{"compound": "TaW3Si8", "space_group": "Pmmm", "method": "PBE", "a-axis length [Å]": 3.240, "cell length b [Å]": 6.489, "c-axis length [Å]": 7.952}
{"compound": "GaAl2B3N6", "space_group": "P3m1, trigonal", "method": "r2SCAN", "a-axis length [Å]": 2.861, "c-axis length [Å]": 14.10}
{"compound": "4H-BaMnO3", "space_group": "P63/mmc", "observed": "a = 5.638, c = 9.224 Å (4H)", "method": "PBEsol", "remark": "not the ground state", "a-axis length [Å]": 5.616, "c-axis length [Å]": 9.183}
{"compound": "Co2AgCu", "space_group": "P1", "method": "PBEsol", "a-axis length [Å]": 2.584, "cell length b [Å]": 4.389, "c-axis length [Å]": 4.616, "calculated density [g cm⁻³]": 9.742, "mean nearest-neighbor separation [Å]": 2.463, "mean nearest-neighbour (NN) distance of cobalt for a coordination number of 12 [Å]": 2.582}
{"compound": "ordered WSe0.25Te1.75", "space_group": "P3m1, trigonal", "system": "antimony substitutional on tungsten (site 2 of 4), 1 out of 12", "method": "rev-vdW-DF2", "a-axis length [Å]": 3.572, "c-axis length [Å]": 27.71, "doped-site bond distance d_avg, averaged over the 6 nearest neighbours [Å]": 2.889, "per-atom volume change ΔV/V_0 [%]": 2.802}
{"compound": "LiCo2S2O2", "space_group": "Cm, monoclinic", "method": "PBEsol", "a-axis length [Å]": 10.29, "cell length b [Å]": 6.061, "c-axis length [Å]": 6.342, "β (conventional cell) [deg]": 124.3}
{"compound": "RuIr3Ni2Si3", "space_group": "P3m1, trigonal", "system": "aluminum substitutional on iridium (next to 3 Ni, 1 Ru and 6 Si), 1 out of 12", "method": "r2SCAN", "a-axis length [Å]": 3.877, "c-axis length [Å]": 9.892, "doped-site bond distance d_avg, averaged over the 10 nearest neighbours [Å]": 2.644, "per-atom volume change ΔV/V_0 [%]": 0.549}
{"compound": "ordered Sn0.125Si0.375Ge0.5", "space_group": "Amm2, orthorhombic", "system": "bismuth substitutional on germanium (next to 2 Si and 2 Sn), 1 out of 16", "method": "PBE", "a-axis length [Å]": 4.097, "cell length b [Å]": 8.260, "c-axis length [Å]": 11.62, "doped-site bond distance d_avg, averaged over the 4 nearest neighbours [Å]": 2.753, "per-atom volume change ΔV/V_0 [%]": 2.889}
{"compound": "Mn3Ge", "space_group": "P6_3/mmc, hexagonal", "observed": "a = 5.347 Å (D0_19, composition Mn3.4Ge)", "method": "PBEsol", "a-axis length [Å]": 5.087, "c-axis length [Å]": 4.104}
{"compound": "LaY3O6", "space_group": "P3m1", "system": "Lu substituting for Y (site 1 of 3), 1 in 12", "method": "r2SCAN", "a-axis length [Å]": 3.725, "c-axis length [Å]": 11.82, "doped-site bond distance d_avg, averaged over the 4 nearest neighbours [Å]": 2.178, "per-atom volume change ΔV/V_0 [%]": -0.354}
{"compound": "YBiTe3", "space_group": "R3m, rhombohedral", "system": "iodine substitutional on tellurium (next to 3 Bi and 3 Y), biaxial ε_∥ = +0.8% on (0001), 16.7% I", "method": "PBE+D3(BJ)", "a-axis length [Å]": 4.358, "c-axis length [Å]": 31.99, "doped-site bond distance d_avg, averaged over the 6 nearest neighbours [Å]": 3.661, "per-atom volume change ΔV/V_0 [%]": 4.772}
{"compound": "Zr2FeB2", "space_group": "P4/mbm", "system": "C substituting for B, 25% C", "method": "PBE", "a-axis length [Å]": 6.051, "c-axis length [Å]": 3.408, "d_avg (doped site to nearest atom) [Å]": 1.675, "per-atom volume change ΔV/V_0 [%]": -1.738}
{"compound": "HfTaN2", "space_group": "Amm2, orthorhombic", "system": "zirconium substitutional on hafnium (site 2 of 2), 8.33% Zr substitution", "method": "PBEsol", "a-axis length [Å]": 5.480, "cell length b [Å]": 9.087, "c-axis length [Å]": 5.251, "doped-site bond distance d_avg, averaged over the 6 nearest neighbours [Å]": 2.249, "per-atom volume change ΔV/V_0 [%]": 0.117}
{"compound": "alpha-CdP2", "observed": "a = 9.9, b = 5.408, c = 5.171 Å (diffraction, on the paper's own axes), density = 4.19 g/cm³ (α, single crystal, directly measured density)", "method": "r2SCAN", "a-axis length [Å]": 9.936, "cell length b [Å]": 5.429, "c-axis length [Å]": 5.193, "calculated density [g cm⁻³]": 4.134, "mean nearest-neighbor separation [Å]": 2.295, "separation of the closest pair of atoms [Å]": 2.166}
{"compound": "PbZnS2", "space_group": "R3m, rhombohedral", "system": "bromine substitutional on sulfur (3-fold site), 1 out of 14", "method": "r²SCAN+rVV10", "a-axis length [Å]": 3.876, "c-axis length [Å]": 22.31, "doped-site bond distance d_avg, averaged over the 3 nearest neighbours [Å]": 2.700, "per-atom volume change ΔV/V_0 [%]": 2.010}
{"compound": "MoAs", "space_group": "I4_1md, tetragonal", "system": "phosphorus substitutional on arsenic, biaxial ε_∥ = +0.5% on (001), 25% P", "method": "PBEsol", "a-axis length [Å]": 3.343, "c-axis length [Å]": 11.21, "doped-site bond distance d_avg, averaged over the 6 nearest neighbours [Å]": 2.497, "per-atom volume change ΔV/V_0 [%]": -1.989}
{"compound": "ordered In0.25Ga0.5Al0.25Sb", "space_group": "Pmm2, orthorhombic", "method": "PBEsol", "a-axis length [Å]": 4.401, "cell length b [Å]": 4.405, "c-axis length [Å]": 12.43}
{"compound": "MoSTe", "space_group": "Pm, monoclinic", "system": "bismuth substitutional on tellurium (site 2 of 4), 25% Bi substitution", "method": "r²SCAN+D3(BJ)", "a-axis length [Å]": 6.093, "cell length b [Å]": 3.294, "c-axis length [Å]": 13.12, "doped-site bond distance d_avg, averaged over the 3 nearest neighbours [Å]": 2.854, "per-atom volume change ΔV/V_0 [%]": -0.314}
{"compound": "Zn6SSe4Te", "space_group": "P3m1, trigonal", "method": "PBEsol", "a-axis length [Å]": 4.009, "c-axis length [Å]": 19.64}
{"compound": "GaP", "space_group": "P3m1, trigonal", "system": "silicon substitutional on gallium, +0.75% biaxial strain in the (0001) plane, 1/18 doping", "method": "PBE", "a-axis length [Å]": 3.909, "c-axis length [Å]": 6.323, "doped-site bond distance d_avg, averaged over the 4 nearest neighbours [Å]": 2.305, "per-atom volume change ΔV/V_0 [%]": -0.800}
{"compound": "NiCu2", "space_group": "Fm-3m, cubic", "method": "r2SCAN", "a-axis length [Å]": 5.406, "calculated density [g cm⁻³]": 7.812, "mean nearest-neighbor separation [Å]": 2.341, "separation of the closest pair of atoms [Å]": 2.341}
{"compound": "In4AlAs5", "space_group": "R3m", "system": "Cd substituting for In (site 2 of 4), 8.33% Cd", "method": "PBE", "a-axis length [Å]": 4.308, "c-axis length [Å]": 52.72, "doped-site bond distance d_avg, averaged over the 4 nearest neighbours [Å]": 2.646, "per-atom volume change ΔV/V_0 [%]": -0.357}
{"compound": "TiPtSi", "space_group": "F-43m, cubic", "method": "PBE", "a-axis length [Å]": 5.896}
{"compound": "Mg2AlN2I", "space_group": "I-4m2", "system": "Li substituting for Mg (4-fold site), 1 in 10", "method": "r2SCAN", "a-axis length [Å]": 3.896, "c-axis length [Å]": 11.45, "doped-site bond distance d_avg, averaged over the 4 nearest neighbours [Å]": 2.082, "per-atom volume change ΔV/V_0 [%]": -0.817}